First-principles data

| Compound | System | expt. | Functional | Volume [Å³/atom] |
|---|---|---|---|---|
| B2 ZrRu | +3% (001) biaxial strain | unstrained ZrRu (Pm-3m): volume = 17.16 Å³/atom (diffraction) | PBE | 18.2 |